First-principles data

According to r2SCAN+rVV10, BiTeCl [Pnma] has an energy of formation of -0.70 eV per atom. Experiment gives BiTeCl (P63mc) a formation enthalpy of -165.2 kJ/mol (298 K, from decomposition vapour pressure data).